Calculated properties

| formula | symmetry | case | functional | remark | result | lab value |
|---|---|---|---|---|---|---|
| In<sub>4</sub>BP<sub>4</sub>Sb | R3m, rhombohedral | under an applied pressure of 3 GPa | r2SCAN | without LO-TO splitting | highest zone-center phonon 558 cm-1 | - |
| MgCdZnO<sub>3</sub> | P6<sub>3</sub>mc, hexagonal | - | PET-OMAD-S (machine-learned potential) | - | bulk modulus 116 GPa | - |
| nickel disilicide | Fm-3m, cubic | uniaxial strain ∥ [110]: +1% | MACE-MPA-0 (machine-learned potential) | without LO-TO splitting | highest zone-center phonon 273 cm-1 | - |
| Pt<sub>3</sub>Ni<sub>2</sub>In | P4/mmm, tetragonal | - | PBEsol | - | density of states within about 0.2 eV of the Fermi level 1.067 states/eV per atom; spin polarisation near the Fermi level -43.38 %; shear modulus (Hill average) 50.27 GPa; Young's modulus (Hill average) 140.1 GPa; elastic constant C11 261.9 GPa; elastic constant C12 187.2 GPa | - |
| Ag<sub>2</sub>CdSiTe<sub>4</sub> | I-42m, tetragonal | - | PBEsol+D3(BJ) | - | volume 29 Å³/atom | - |
| CaRhGeSi<sub>2</sub> | I4mm, tetragonal | - | HSEsol | - | lowest optical phonon at the zone centre (negative if imaginary) 119.6 cm⁻¹ | - |
| orthorhombic ZrTaNiSi₃ | Amm2 | - | LDA | - | formation energy -0.5 eV/atom | - |
| Ti2N | P-3m1 | - | PET-OMat-S (machine-learned potential) | - | formation energy -1.3 eV/atom | Ti2N (P42/mnm): formation enthalpy = -397.4 kJ/mol, or -1.373 eV/atom (handbook value quoted as experimental) |
| KRhTe<sub>2</sub> | R-3m, rhombohedral | - | PET-MAD-S 1.6 (machine-learned potential) | - | shear modulus (Hill average) 22.11 GPa; Young's modulus (Hill average) 56.17 GPa; elastic constant C11 89.15 GPa; elastic constant C12 25.35 GPa; elastic constant C13 24.71 GPa; elastic constant C33 51.16 GPa | - |
| VPd<sub>3</sub>Au<sub>2</sub> | Cmmm, orthorhombic | at the lattice parameters of TiPd<sub>3</sub>Au<sub>2</sub> | r2SCAN | - | lowest optical phonon at the zone centre (negative if imaginary) 82.33 cm⁻¹ | - |
| ordered Ba<sub>0.25</sub>Sr<sub>0.75</sub>HfO<sub>3</sub> | P4/mmm, tetragonal | at the lattice parameters of BaSr<sub>3</sub>Ti<sub>4</sub>O<sub>12</sub> | HSE06 | - | calculated band gap 5.5 eV | - |
| Ba<sub>4</sub>SbICl<sub>4</sub> | Cm, monoclinic | uniaxial strain ∥ [010]: +0.5% | r2SCAN | - | calculated band gap 1.9 eV | - |
| Ca<sub>2</sub>In<sub>2</sub>S<sub>5</sub> | P-3m1, trigonal | biaxial ε<sub>∥</sub> = +0.8%, (0001) plane | PET-MAD-S 1.6+D3(BJ) (machine-learned potential) | - | volume 25 Å³/atom | - |
| ordered Sn<sub>0.125</sub>Si<sub>0.875</sub> | Cm, monoclinic | - | GFN1-xTB (tight binding) | - | volume 23 Å³/atom | - |
| Au<sub>2</sub>MgSiO<sub>4</sub> | C2/m, monoclinic | - | r2SCAN+D3(BJ) | - | calculated smallest direct gap 0.890 eV | - |
| ordered Ta<sub>0.25</sub>Nb<sub>0.75</sub> | P2/m, monoclinic | at the lattice parameters of TaMo<sub>3</sub> | LDA (VWN) | doubtful | mean Fermi velocity 4.561 10⁵ m/s | - |